First-principles data

tetragonal TiSrO$_{3}$, neutral hydrogen in an interstitial position, 40-atom supercell
functional: DFT (PBEsol)
theoretical widest gap near the Fermi level: 2.083 eV
theoretical gap between filled and empty levels: 0.000 eV
observed: undoped TiSrO3 (perovskite, I4/mcm): band gap 3.26 eV (single crystal, 3 K, optical absorption)

LaRhIn2 [Cmcm], (001) surface, 7.9 Å film
functional: r2SCAN meta-GGA
surface energy: 1.17 J/m2